Q: What does LDA give for Cd3SeTe2 (I-4m2, tetragonal) (with the lattice vectors of Hg3SeTe2)?
A: The lowest optical phonon at the zone centre (negative if imaginary) is 20.94 cm⁻¹.

Task: estimate the TASK result for Sn3MoSe2Te6 (P3m1, trigonal).
Answer: density of states within about 0.4 eV of the Fermi level 0.411 states/eV per atom

Task: estimate the r²SCAN result for Zn2Bi2O7 (C2/m, monoclinic).
Answer: volume 14.6 Å³/atom

Q: What does GGA-PBEsol give for MgZn3Se3Te (P3m1, trigonal)?
A: The elastic constant C13 is 34.59 GPa, the elastic constant C33 is 102.5 GPa, the elastic constant C44 is 17.77 GPa, the Poisson's ratio (Hill average) is 0.325, the longitudinal speed of sound in a polycrystal is 4.151 km/s and the transverse speed of sound in a polycrystal is 2.112 km/s.

Task: estimate the HSE result for CrAuPd6 (P4/mmm, tetragonal) (remark: not the ground state).
Answer: net moment 0.30 μB/atom

Q: What does GGA-PBEsol give for Mg3CdZn3O7 (R3m, rhombohedral) (-2.4% (0001) biaxial strain)?
A: The calculated smallest direct gap is 0.495 eV.

Q: What does HSE give for HfNi4Hg (F-43m, cubic)?
A: The energy of formation is -0.26 eV/atom.

Task: estimate the LDA result for U2Pd2Sn (P4/mbm, tetragonal).
Answer: density of states within about 0.2 eV of the Fermi level 3.225 states/eV per atom, spin polarisation near the Fermi level 74.14 % and largest spin moment on one atom 1.860 μB
Experiment gives it an ordered moment of 1.89 μB (for U).

Q: What does HSE give for Pb5CdSe3Te3 (P3m1, trigonal) (-4.5% (11-20) biaxial strain, out-of-plane dimension fixed)?
A: The calculated band gap is 0.65 eV.

Q: What does MEAM (force field) give for Co4Pd (I4/mmm, tetragonal) (+0.75% (100) biaxial strain)?
A: The energy relative to the unstrained cell is 1.582 meV/atom and the mean in-plane stress, positive in tension is 2.831 GPa.

Q: What does optB86b-vdW give for Fe2Pt3Pd7 (C2/m)?
A: The density of states within about 0.4 eV of the Fermi level is 1.103 states/eV per atom, the spin polarisation near the Fermi level is -26.09 % and the largest spin moment on one atom is 3.232 μB.

Task: estimate the TASK result for Ba2PbWO6 (C2/m) (on the lattice of Ba2CaWO6).
Answer: calculated smallest direct gap 2.046 eV

Q: What does PET-OMat-S (machine-learned potential) give for Au4Mn2Li3 (C2/m)?
A: The bulk modulus is 70 GPa.

Q: What does HSE give for Pd3TeSSe4 (P3m1, trigonal)?
A: The calculated band gap is 0.00 eV.

Task: estimate the r²SCAN result for BaAu2O2 (I41/amd).
Answer: hole mass (harmonic mean over directions) 0.469 m_e

Task: estimate the optB88-vdW result for Au2Ag2Ga (P4/mbm) (-3% uniaxial strain along [110], other dimensions held).
Answer: density of states within about 0.2 eV of the Fermi level 0.307 states/eV per atom